Simulation summary

r2SCAN gives B₅C₂ [C2/c, no. 15] a B0 of 266 GPa. r2SCAN+U+rVV10 predicts that Cs₃MnCl₅(211) [I4/mcm, no. 140] has a surface formation energy of 0.29 J/m². HSE06 predicts that CsNdTe₄ [P4/nbm, no. 125] (remark: 4f levels left out) has a calculated bandgap energy of 0.80 eV. r2SCAN+U predicts that Zn₂CoF₆ [P4̄2₁m, no. 113] has a maximum local moment m_max of 2.64 μ_B, a spontaneous magnetization of 0.00 T and an energy gain of the FM state over the most stable alternative spin configuration of -11 meV per magnetic atom. r2SCAN gives ScMgCBr [P63mc] a G of 36 GPa and a Young's modulus of 93 GPa. r2SCAN gives SrAg₂O₂ [I4₁/amd, no. 141] a Young's modulus of 48 GPa. r2SCAN+rVV10 gives ScCrTaO₇ [Ima2, no. 46] a calculated minimum direct band gap of 1.71 eV. HSE06 gives Ba₄Sb₂O₉ [P2₁/c, no. 14] a calculated bandgap energy of 3.70 eV. r2SCAN gives ThBC [P4₁22, no. 91] a formation energy from the elements of -0.58 eV per atom. r2SCAN gives MgB₅₀C₂ [P222, no. 16] a calculated density of 2.50 g cm⁻³, an E_hull (compound itself excluded from the hull) of 12 meV atom⁻¹ and a cohesive energy Ec of 6.21 eV per atom. r2SCAN+U predicts that Li₂FeIn₂O₅ [Cm, no. 8] has a calculated minimum direct band gap of 1.60 eV. r2SCAN+rVV10 predicts that NiHfSe₄ [P2/m, no. 10] (remark: the magnetic order is undecided) has a maximum local moment m_max of 0.23 μ_B, a spontaneous magnetization of 0.02 T, an absolute DOS spin polarization at EF of 42 % and an energy gain of the FM state over the most stable alternative spin configuration of 3.4 meV per magnetic atom. HSE06, with r2SCAN's spin-orbit correction and a shift set by hand predicts that InGa3N4 [Cm] (light: 520, lifetime: 1, gap: HSE06, bands: semilocal, shift: -0.2) (remark: with an input set by hand) has a calculated absorber band gap in the cell of 2.08 eV. In experiments on InGa3N4 (alloy, P63mc), the band gap is 2.55 eV (film, 105 nm, 295 K, optical transmission). r2SCAN+rVV10 predicts that Ru₂P₂S [C2/m, no. 12] (remark: the magnetic order is undecided) has a maximum local moment m_max of 0.06 μ_B, a spontaneous magnetization of 0.03 T, an absolute DOS spin polarization at EF of 25 % and an energy gain of the FM state over the most stable alternative spin configuration of 1 meV per magnetic atom. r2SCAN+rVV10 predicts that MnZrSe₃ [P2₁/m, no. 11] has a calculated density of 5.48 g cm⁻³, an E_hull (compound itself excluded from the hull) of 2 meV atom⁻¹ and a cohesive energy Ec of 4.82 eV per atom. r2SCAN+rVV10 predicts that InSn₃Sb(111̄) [C2/m, no. 12] has a surface formation energy of 0.67 J/m². r2SCAN gives CuGe₃ [Pmma, no. 51] a volume of 20.0 A^3/atom. r2SCAN gives HfTa2W4 [P1] a volume of 17.5 A^3/atom. HSE06 with independent particles, at 589 nm gives Ca₂SnS₄ [P4̄, no. 81] (wavelength: 589) a real part of the refractive index at 589 nm from HSE06 bands (provided the direct gap exceeds the photon energy) of 2.19 and an optical birefringence at λ = 589 nm calculated from HSE06 bands (provided ħω is below the direct bandgap) of 0.128. r2SCAN+U gives CuFeRh2O5 [P-6m2] an energy gain ΔE of the lowest spin order identified, collinear or noncollinear, vs. the candidate's own order of 19.4 meV per magnetic atom, a stabilisation energy of non-collinear magnetic order at fixed crystal structure of 24.0 meV per magnetic atom, a relative spin angle θ for the closest neighbors that are not collinear of 120 degrees, a stabilisation energy of non-collinear magnetic order with respect to the lowest-energy collinear order of 19.4 meV per magnetic atom, an E(lowest coplanar or collinear) − E(noncoplanar) of 0.0 meV per magnetic atom and a net magnetization μ₀M with unconstrained spin directions of 0.00 T. r2SCAN+rVV10 predicts that BiTeF [R3m] has a calculated bandgap energy of 1.22 eV. r2SCAN+rVV10 gives GeMoO5 [P4/n] (no spin) a formation energy from the elements of -1.89 eV per atom. r2SCAN gives Ta₃W [Pm3̄n, no. 223] a volume of 17.8 A^3/atom. r2SCAN predicts that LiV3Se4 [P-43m] has a formation energy from the elements of -0.87 eV per atom.